formula & space group & system & experiment & theory & remark & cell volume per atom [Å³ per atom] \\
\hline
SnNbMo$_{2}$S$_{8}$ & #38 & -2.4% [001] uniaxial strain & - & rVV10 & - & 20 \\
Cu2HgSnSTe3 & Cm & +3% uniaxial strain along [010] & - & GGA-PBEsol & - & 27 \\
corundum-type indium(III) oxide & #167 & -1.5% [1$\bar{1}$00] uniaxial strain & unstrained In2O3 (R-3c): volume 12.61 Å³/atom (diffraction) & GGA-PBEsol & - & 13 \\
Sc2CuInO5 & P3m1 & at 9 GPa & - & MACE-MPA-0 (machine-learned potential) & - & 12 \\
WSc$_{6}$O$_{12}$ & #148 & +2% [1$\bar{1}$00] uniaxial strain & unstrained WSc6O12 (R-3): volume 11.66 Å³/atom (diffraction) & HSE06 hybrid DFT & - & 11 \\
molybdenum diselenide & #187 & pressurized to 2 GPa & - & DFT-LDA & - & 19 \\
SnGeSe2 & R-3m & - & - & mBEEF & doubtful: the cell isn't fully relaxed & 25 \\
Zr2Nb2FeCo & P4212 & - & - & PET-OMat-S (machine-learned potential) & - & 17 \\
PbTl$_{2}$HgBr$_{4}$ & #12 & -0.5% (100) biaxial strain & - & r2SCAN meta-GGA & - & 34 \\
Ti$_{3}$S$_{4}$Te$_{2}$ & #164 & - & - & r2SCAN+rVV10 & - & 22 \\
Sn$_{3}$Si$_{4}$Ge$_{7}$ & #160 & ordered R3m structure with 14% unlike-atom pairs & - & GGA-PBEsol & - & 24 \\
NaLi2Rh3S6 & R-3 & +1.6% uniaxial strain along [0001] & - & SevenNet-l3i5 (machine-learned potential) & - & 17 \\
NiMgO$_{2}$ & #47 & - & - & GGA-PBEsol & - & 9 \\
Zn$_{2}$Ni$_{4}$TiGe & #123 & - & - & r2SCAN meta-GGA & - & 12 \\
In4GaBN6 & P3 & - & - & LAK & - & 13 \\
PtZnLa$_{2}$O$_{6}$ & #148 & - & - & MACE-MPA-0 (machine-learned potential) & - & 13 \\